First-principles data

Crystal & Symmetry & System & Method & Cell volume per atom [Å³ per atom] & experimental value \\
\hline
SnGeSeTe & R3m, rhombohedral & - & DFT-LDA & 26 & - \\
Li3AuCl4 & R3m, rhombohedral & - & r²SCAN & 21 & - \\
β-zirconium monosilicide & Cmcm, orthorhombic & - & PET-OMAD-S (machine-learned potential) & 17 & volume 17.49 Å³/atom (diffraction) \\
Mg3Cu2In & P4/mmm & +1.5% biaxial strain in the (001) plane & r²SCAN & 18 & - \\
indium antimonate & Cmcm, orthorhombic & - & GGA-PBEsol & 14 & - \\
Ba2O & P4/nmm, tetragonal & - & r²SCAN & 42 & - \\
Cs2SiS3 & C2/m, monoclinic & -1.5% strain applied along the [010] axis & SCAN+rVV10 & 32 & - \\
Nb3TiC4 & Cmmm, orthorhombic & - & GGA-PBEsol & 11 & - \\
c-zirconium(IV) oxide & - & - & HISS & 11 & volume 11.34 Å³/atom (diffraction) \\
Mg5ZnO6 & P-6m2, hexagonal & - & DFT-LDA & 11 & - \\
ZrMo3CN3 & Amm2 & - & r²SCAN & 11 & - \\
CdHg3O4 & Pm, monoclinic & - & PET-MAD-S 1.6+D3(BJ) (machine-learned potential) & 15 & - \\
CoCuIn3 & P3m1, trigonal & (11-20) plane strained biaxially by +1% & GGA-PBEsol & 18 & - \\
V2NiSi & P4/mmm, tetragonal & - & GGA-PBEsol & 12 & - \\
HfV2S4Se2 & P-3m1, trigonal & - & rVV10 & 21 & - \\
ZnCdHg2SeS2Te & Pm, monoclinic & - & Stillinger-Weber (force field) & 26 & - \\